At the HSE level, CoSn2 (space group I4/mcm, No. 140) shows a computed band gap of 0.00 eV.
According to GGA-PBEsol, KAuS2 (space group Cmcm, No. 63) has a computed band gap of 0.82 eV.
At the HSE level, InSe (space group I4/mmm, No. 139) ((001) in-plane biaxial strain of +1%) (remark: doubtful) shows a computed band gap of 0.29 eV. As measured, unstrained InSe (γ) has a band gap of 1.25 eV (direct, bulk).
At the r²SCAN level, AuGaSe2 (space group C2/m) (on the lattice of AuAlSe2) shows a computed band gap of 0.34 eV.
At the r²SCAN level, ScHfPb (space group P4/nmm) shows a computed band gap of 0.00 eV.
According to HSE, La4PdO7 (space group C2/m, No. 12) (-3% [100] uniaxial strain) has a computed band gap of 2.15 eV.
At the GGA-PBEsol level, TiCu5 (space group F-43m, No. 216) (+0.5% [110] uniaxial strain) shows a computed band gap of 0.00 eV.
According to rev-vdW-DF2, P2O3 (space group P21/m, No. 11) has a computed band gap of 3.57 eV.
According to rev-vdW-DF2, TiSeTe (space group P21/m) has a computed band gap of 0.00 eV.
At the SG4 level, Pt3O4 (space group Pm-3n, No. 223) (-1% [001] uniaxial strain) shows a computed band gap of 0.00 eV.
At the HSE level, Sc3AlGaN5 (space group Imm2) shows a computed band gap of 1.80 eV.
According to HSE06+D3, HgBr (space group I4/mmm) has a computed band gap of 3.11 eV.
According to vdW-DF-cx, Mn2Mo3Pt2Ni3 (space group P4/mmm, No. 123) ((110) in-plane biaxial strain of +2%) has a computed band gap of 0.00 eV.
At the vdW-DF3-opt2 level, RuGe (space group P63/mmc, No. 194) (relaxed from the NiAs structure type) shows a computed band gap of 0.00 eV. When RuGe (B20 cubic, P213) is measured, the band gap is 0.15 eV (ceramic, electrical resistivity).
According to LDA, Ir5GaAl4 (space group P4/mmm) (+1.5% shear strain between [110] and [001]) has a computed band gap of 0.00 eV.
According to GGA-PBEsol, Ni2In3 (space group P-3m1, No. 164) (+0.75% [11-20] uniaxial strain) has a computed band gap of 0.00 eV.
According to DD-r²SCANH, C18H22Al2O4Se2 (space group P-1, No. 2) has a computed band gap of 6.70 eV.
According to GGA-PBEsol, Mo3Co4Sn2 (space group P-3m1) (+3.38% shear strain between [1-100] and [0001]) has a computed band gap of 0.00 eV.
At the M06-SX level, In2Al4P5Sb (space group P3m1, No. 156) shows a computed band gap of 0.94 eV.
At the HSE level, Pd2AlSi (space group P21/c, No. 14) shows a computed band gap of 0.00 eV.
At the HSE level, VPd2 (space group Immm, No. 71) ((010) in-plane biaxial strain of +1%) shows a computed band gap of 0.00 eV.
At the HSE06+D3 level, C18H4F4N4S4 (space group P-1, No. 2) shows a computed band gap of 2.01 eV.
According to r²SCAN, NbMnIrAl (space group F-43m, No. 216) has a computed band gap of 0.00 eV.
According to HSE12s, NbPd2 (space group Immm, No. 71) (under an applied pressure of 3 GPa) has a computed band gap of 0.00 eV.